Calculated properties

Task: estimate the GGA-PBEsol result for Ti3VO8 [Cmmm] (remark: doubtful).
Answer: D(E) averaged from about 0.4 eV below to about 0.4 eV above E$_{F}$ 0.289 states/eV per atom

Task: estimate the PET-MAD-S 1.6 (machine-learned potential) result for the (010) surface of Ge2Sc2Se2Te3 [Cm] (5.7 Å film).
Answer: surface energy σ 0.17 J m-2

Task: estimate the HSE06@PBE result for the (010) surface of In2AlP3 [Imm2] (6.1 Å film).
Answer: calculated VBM–CBM gap 1.24 eV

Q: What does revPBE give for an AuAgI$_{2}$(11$\bar{2}$0) slab [R3m] (9.1 Å thick film) (remark: doubtful: the cells may differ in a second way, such as a distortion that only some of them made, so their differences needn't come from the stated change)?
A: The VBM depth below vacuum is 5.63 eV.

Q: What does optB86b-vdW give for WMoSe4 [Pmma]?
A: The calculated minimum direct band gap is 1.061 eV.
Experimentally, WMoSe4 (alloy, P63/mmc) has a smallest direct gap of 1.6 eV (80 K, reflectance).

Q: What does GGA-PBE give for a ScAlN$_{2}$(11$\bar{2}$0) slab [P3m1] (10.0 Å thick film) (remark: doubtful: it includes the strain energy of another functional's geometry)?
A: The surface energy σ is 1.48 J m-2.

Q: What does GGA-PBE give for a neutral B vacancy in calcite-type InBO3 [R-3c] (40-atom cell, from the pure elements)?
A: The energy of formation is 10.54 eV.

Task: estimate the PET-OMAD-S (machine-learned potential) result for an atomically thin sheet of Ge$_{2}$TeSe.
Answer: formation energy -0.08 eV/atom